Simulation summary

Q: What does DSH give for MgZnO₂ (magnesium zinc oxide) in P6₃mc (under 3 GPa pressure)?
A: The calculated lowest direct bandgap is 4.936 eV.
When MgZnO2 (alloy, P63mc) is measured, the band gap is 4.5 eV (film).

Q: What does HSE06 give for Rb2Cs2HgP2 in R-3m?
A: The calculated lowest direct bandgap is 1.650 eV.

Task: estimate the rMS-RPBEl result for TiSe2 in Pbcn (-0.8% biaxial strain in the (001) plane) (remark: doubtful: the gap is so narrow that the bands may be crossed or inverted).
Answer: calculated lowest direct bandgap 0.180 eV
Experiment gives TiSe2 (P-3c1) a band gap of 0.09 eV (film, 3 layers, 10 K, ARPES).

Task: estimate the r²SCANh result for Ca₂LaNbO₆ (calcium lanthanum niobium oxide) in R3 (+2% equibiaxial strain in (0001), other strain components zero).
Answer: calculated lowest direct bandgap 5.094 eV

Task: estimate the HISS result for Al₂BeSiAs₄ in I4̄2m.
Answer: calculated lowest direct bandgap 2.106 eV

Task: estimate the SOGGA result for MgGa₂Te₄ (magnesium gallium telluride) in I4̄.
Answer: calculated lowest direct bandgap 1.478 eV

Task: estimate the PBEsol+D3 result for MgInAlTe4 in I-4 (+2% uniaxial strain along [100], other dimensions held).
Answer: calculated lowest direct bandgap 1.287 eV

Q: What does MS1 give for TiSi₃C₄ in Pmm2 (+0.5% equibiaxial strain in (001))?
A: The calculated lowest direct bandgap is 1.874 eV.

Task: estimate the HISS result for Zn6S5Te in Cm.
Answer: calculated lowest direct bandgap 2.272 eV

Task: estimate the HSE06 result for AlB₄N₅ in I4̄m2 (-0.75% equibiaxial strain in (001)).
Answer: calculated lowest direct bandgap 5.234 eV

Task: estimate the HSE12 result for LuCaPO in R-3m.
Answer: calculated lowest direct bandgap 3.050 eV

Task: estimate the TASK result for AlBAs₂ in R3m (-1% uniaxial deformation along [11̄00]).
Answer: calculated lowest direct bandgap 1.197 eV

Q: What does TASK give for RbSc₂Cl₇ (rubidium scandium chloride) in Cmmm (+3% equibiaxial strain in (001))?
A: The calculated lowest direct bandgap is 3.389 eV.

Task: estimate the HSE06 result for B3As2Sb in I-4m2 (+1% biaxial strain in the (001) plane).
Answer: calculated lowest direct bandgap 1.491 eV

Q: What does PBEsol+D3(BJ) give for B₃P₂Sb in Imm2?
A: The calculated lowest direct bandgap is 0.731 eV.

Q: What does HSE06 give for Cd₂Sn₂SSe₃ in R3m?
A: The calculated lowest direct bandgap is 0.615 eV and the harmonic average of the effective mass of holes over crystal directions is 0.354 m0.

Task: estimate the HSE06+D3 result for Mg₂Ga₂S₅ (magnesium gallium sulfide) in P3̄m1.
Answer: calculated lowest direct bandgap 2.442 eV

Q: What does HSE06 give for SnCdTe₂ (tin cadmium telluride) in P3m1?
A: The calculated lowest direct bandgap is 1.497 eV.

Q: What does DD-PBE0 give for YWN₃ (yttrium tungsten nitride) in Pm?
A: The calculated lowest direct bandgap is 1.462 eV.

Task: estimate the TASK result for YSc2AlN4 in R-3m (-0.8% biaxial strain in the (10-10) plane).
Answer: calculated lowest direct bandgap 2.120 eV

Task: estimate the HSE06 result for Rb₂InBiCl₆ (rubidium indium bismuth chloride) in R3.
Answer: calculated lowest direct bandgap 2.693 eV

Q: What does PBEsol give for ScKGeBr₃Cl₃ in P1?
A: The calculated lowest direct bandgap is 2.856 eV.

Task: estimate the RS-DDH+SOC result for Ba3Ti2O7 in Fmm2.
Answer: calculated lowest direct bandgap 4.377 eV

Task: estimate the DD-r²SCANH result for Li₂BaSe₂ (lithium barium selenide) in I4/mmm (constrained to the Li₂BaTe₂ lattice).
Answer: calculated lowest direct bandgap 3.394 eV

Q: What does HSE06@PBE give for LiBeAs (lithium beryllium arsenide) in P4/nmm (+3% equibiaxial strain in (100), other strain components zero)?
A: The calculated lowest direct bandgap is 1.764 eV.

Q: What does HISS give for Ba₃SrTa₂O₉ (barium strontium tantalum oxide) in P3̄m1?
A: The calculated lowest direct bandgap is 5.928 eV.

Task: estimate the HSE03 result for RbCs₄AuP₂ (rubidium cesium gold phosphide) in R3̄m.
Answer: calculated lowest direct bandgap 1.588 eV, harmonic average of the effective mass of holes over crystal directions 0.844 m0, G_H 6.09 GPa, polycrystalline Young's modulus (Hill) 16.29 GPa, single-crystal elastic constant C11 27.46 GPa and single-crystal elastic constant C12 15.46 GPa

Q: What does PBEsol give for ScInZnSe₃ (scandium indium zinc selenide) in Cmcm?
A: The calculated lowest direct bandgap is 1.110 eV.

Q: What does HSE06 give for K₃NbSe₄ (potassium niobium selenide) in I4̄3m?
A: The calculated lowest direct bandgap is 2.577 eV and the harmonic average of the effective mass of holes over crystal directions is 1.004 m0.

Q: What does HSE06 give for SnSr₂O₂SeS in Cm (-0.5% equibiaxial strain in (100))?
A: The calculated lowest direct bandgap is 3.136 eV.

Q: What does HSE12s give for Y₃CuSnS₇ (yttrium copper tin sulfide) in P6₃ (+1% equibiaxial strain in (0001))?
A: The calculated lowest direct bandgap is 2.743 eV.

Task: estimate the HSE06 result for Ba₃CaS₄ (barium calcium sulfide) in Cmmm.
Answer: calculated lowest direct bandgap 3.124 eV